Calculated properties

[DFT-LDA] D022 TaAl3 (remark: without LO-TO splitting): ω_max(Γ) = 372 cm⁻¹
[PET-OMat-S (machine-learned potential)] ZrAlC2 [P4/mmm] (remark: without LO-TO splitting): ω_max(Γ) = 659 cm⁻¹
[hybrid DFT (HSE06)] B2 CoGa [Pm-3m], +4.5% shear strain between [001] and [110] (remark: without LO-TO splitting): ω_max(Γ) = 271 cm⁻¹
[MACE-MPA-0 (machine-learned potential)] Ir2In2B [Immm], at 4.5 GPa (remark: without LO-TO splitting): ω_max(Γ) = 546 cm⁻¹
[DFT (PBEsol)] HfGe2Si3N8 [R-3m] (remark: without LO-TO splitting): ω_max(Γ) = 894 cm⁻¹
[DFT (PBEsol)] Ta2Zr2MoP5 [P-6m2] (remark: without LO-TO splitting): ω_max(Γ) = 408 cm⁻¹
[DFT (r2SCAN)] α-cristobalite GeO2 [P41212] (remark: without LO-TO splitting): ω_max(Γ) = 948 cm⁻¹; vs measured: GeO2 (rutile, P42/mnm): highest zone-centre phonon 870 cm⁻¹ (single crystal, nonpolarized backscattering Raman)
[GFN1-xTB (tight binding)] GeBi4Te7 [P-3m1], -1% biaxial strain in the (0001) plane (remark: without LO-TO splitting): ω_max(Γ) = 197 cm⁻¹